Calculated properties

perovskite Ti3AlC (-2.25% biaxial strain parallel to (001), zero out-of-plane strain) was studied in optB88-vdW, where its near-Fermi-level density of states (DOS, window half-width ≈ 0.2 eV) equals 0.584 states/eV per atom.
L11 PtCu in R-3m ((0001) biaxial strain, ε = +1%) was studied in PBEsol (remark: doubtful), where its near-Fermi-level density of states (DOS, window half-width ≈ 0.2 eV) equals 0.445 states/eV per atom.
γ-CuTi-type ZrAg (at 6 gigapascals) was studied in PBEsol, where its near-Fermi-level density of states (DOS, window half-width ≈ 0.2 eV) equals 0.537 states/eV per atom, its average v_F equals 5.173 10⁵ m/s, its directionally averaged bare plasma frequency equals 4.775 eV, its ab-plane unscreened plasma frequency equals 4.891 eV, its Drude ħω_p (c-axis component) equals 4.534 eV and its direction-averaged resistivity scaling figure of merit (ρ_0λ) equals 12.24 10⁻¹⁶ Ω m².
D022 niobium trialuminide (at 10 gigapascals) was studied in r2SCAN (remark: doubtful), where its near-Fermi-level density of states (DOS, window half-width ≈ 0.2 eV) equals 0.105 states/eV per atom.
Within PW91, trigonal VNbCN in P3m1 is found to have a near-Fermi-level density of states (DOS, window half-width ≈ 0.2 eV) of 0.505 states/eV per atom and an average v_F of 3.562 10⁵ m/s.
Within r2SCAN, hexagonal titanium diboride is found to have a near-Fermi-level density of states (DOS, window half-width ≈ 0.2 eV) of 0.129 states/eV per atom, a directionally averaged bare plasma frequency of 3.700 eV, an ab-plane unscreened plasma frequency of 3.790 eV, a Drude ħω_p (c-axis component) of 3.515 eV, a direction-averaged resistivity scaling figure of merit (ρ_0λ) of 22.92 10⁻¹⁶ Ω m² and an in-plane ρ_0 × λ (⊥ c) of 21.09 10⁻¹⁶ Ω m².
tetragonal NbSiAs in P4/nmm (+2% biaxial strain parallel to (001), zero out-of-plane strain) was studied in r2SCAN, where its near-Fermi-level density of states (DOS, window half-width ≈ 0.2 eV) equals 0.230 states/eV per atom, its directionally averaged bare plasma frequency equals 2.078 eV, its ab-plane unscreened plasma frequency equals 2.076 eV, its Drude ħω_p (c-axis component) equals 2.082 eV, its direction-averaged resistivity scaling figure of merit (ρ_0λ) equals 49.38 10⁻¹⁶ Ω m² and its in-plane ρ_0 × λ (⊥ c) equals 48.24 10⁻¹⁶ Ω m².
Within PBEsol, cubic MgPdBi in F-43m (using the MgNiBi cell parameters) is found to have a near-Fermi-level density of states (DOS, window half-width ≈ 0.2 eV) of 0.358 states/eV per atom and an average v_F of 9.010 10⁵ m/s.
hexagonal close-packed rhenium ((10-10) biaxial strain, ε = +1.5%) was studied in vdW-DF-C09, where its near-Fermi-level density of states (DOS, window half-width ≈ 0.2 eV) equals 0.797 states/eV per atom, its directionally averaged bare plasma frequency equals 7.706 eV, its direction-averaged resistivity scaling figure of merit (ρ_0λ) equals 5.901 10⁻¹⁶ Ω m², its energy difference ΔE with respect to the unstrained lattice equals 14.01 meV per atom and its mean in-plane stress (negative in compression) equals 9.993 GPa.
L12 TiIr3 in Pm-3m was studied in WC, where its near-Fermi-level density of states (DOS, window half-width ≈ 0.2 eV) equals 0.679 states/eV per atom and its average v_F equals 4.879 10⁵ m/s.
Within r2SCAN, tetragonal SrCu2As2 in I4/mmm is found to have a near-Fermi-level density of states (DOS, window half-width ≈ 0.2 eV) of 0.343 states/eV per atom.
MgCu2-type ScNi2 was studied in LDA, where its near-Fermi-level density of states (DOS, window half-width ≈ 0.2 eV) equals 0.670 states/eV per atom.
Within RPBE, kotulskite (PdTe) in P63/mmc (+1.5% biaxial strain in the (0001) plane) is found to have a near-Fermi-level density of states (DOS, window half-width ≈ 0.2 eV) of 0.500 states/eV per atom and an average v_F of 6.052 10⁵ m/s.
Within r2SCAN, hexagonal AgCu2Al in P-6m2 (using the AgCu2Sn cell parameters) is found to have a near-Fermi-level density of states (DOS, window half-width ≈ 0.2 eV) of 0.344 states/eV per atom, a directionally averaged bare plasma frequency of 7.678 eV, an ab-plane unscreened plasma frequency of 7.876 eV, a Drude ħω_p (c-axis component) of 7.265 eV, a direction-averaged resistivity scaling figure of merit (ρ_0λ) of 9.203 10⁻¹⁶ Ω m² and an in-plane ρ_0 × λ (⊥ c) of 8.822 10⁻¹⁶ Ω m².
cubic Ag (elemental silver) in Fm-3m ((001) biaxial strain, ε = -2%) was studied in WC, where its near-Fermi-level density of states (DOS, window half-width ≈ 0.2 eV) equals 0.258 states/eV per atom, its average v_F equals 14.50 10⁵ m/s, its directionally averaged bare plasma frequency equals 9.318 eV, its ab-plane unscreened plasma frequency equals 9.316 eV, its Drude ħω_p (c-axis component) equals 9.323 eV and its direction-averaged resistivity scaling figure of merit (ρ_0λ) equals 8.420 10⁻¹⁶ Ω m². In experiments on unstrained Ag (Fm-3m), the plasma energy is 9 eV, the plasma energy is 9.1 eV (Drude model parameter) and the plasma energy is 9.1 eV (Drude, interband term separate).
Within PBEsol, tetragonal HfZrCN in P4/mmm is found to have a near-Fermi-level density of states (DOS, window half-width ≈ 0.2 eV) of 0.234 states/eV per atom, an average v_F of 8.521 10⁵ m/s, an arithmetic mean of the Voigt and Reuss shear moduli of 193.6 GPa, a modulus of elasticity (Hill average) of 465.7 GPa, an elastic stiffness coefficient c11 of 508.5 GPa and an elastic stiffness coefficient c12 of 166.2 GPa.
Within PBE, tetragonal LiCd2P2 in I4/mmm (using the LiCu2P2 cell parameters) is found to have a near-Fermi-level density of states (DOS, window half-width ≈ 0.2 eV) of 0.356 states/eV per atom.
Within PBE, α-Sn in Fd-3m (+1.2% biaxial strain in the (111) plane) is found to have a near-Fermi-level density of states (DOS, window half-width ≈ 0.2 eV) of 0.092 states/eV per atom, an energy difference ΔE with respect to the unstrained lattice of 1.796 meV per atom and a mean in-plane stress (negative in compression) of 0.826 GPa.
Within PW91, hexagonal Mo2AlN in P63/mmc (using the Ti2AlN cell parameters) is found to have a near-Fermi-level density of states (DOS, window half-width ≈ 0.2 eV) of 0.848 states/eV per atom.
Within PW91, rhombohedral AlNbC2 in R-3m is found to have a near-Fermi-level density of states (DOS, window half-width ≈ 0.2 eV) of 0.181 states/eV per atom and an average v_F of 6.767 10⁵ m/s.
Within r²SCAN+rVV10, tetragonal NbRuGe2 in I-4m2 is found to have a near-Fermi-level density of states (DOS, window half-width ≈ 0.2 eV) of 0.728 states/eV per atom and an average v_F of 4.214 10⁵ m/s.
Within PBEsol, AgAuSn in R3m (on the lattice of AgInSn) is found to have a near-Fermi-level density of states (DOS, window half-width ≈ 0.2 eV) of 0.332 states/eV per atom and an average v_F of 8.574 10⁵ m/s.
cubic Laves phase lanthanum dialuminide was studied in PBE, where its near-Fermi-level density of states (DOS, window half-width ≈ 0.2 eV) equals 0.643 states/eV per atom.
Within PBEsol, β-brass (CuZn) is found to have a near-Fermi-level density of states (DOS, window half-width ≈ 0.2 eV) of 0.244 states/eV per atom, an average v_F of 12.89 10⁵ m/s, an arithmetic mean of the Voigt and Reuss shear moduli of 37.76 GPa, a modulus of elasticity (Hill average) of 103.8 GPa, an elastic stiffness coefficient c11 of 145.3 GPa and an elastic stiffness coefficient c12 of 133.3 GPa. In experiments on it, the shear modulus is 36.9 GPa (298 K, Hill average of single-crystal elastic constants, ultrasonic), the C11 is 140 GPa (0 K, ultrasonic pulse-echo down to 4.2 K) and the C12 is 109.7 GPa (single crystal). In experiments on CuZn (bcc), the Young's modulus is 98.067 GPa (polycrystal).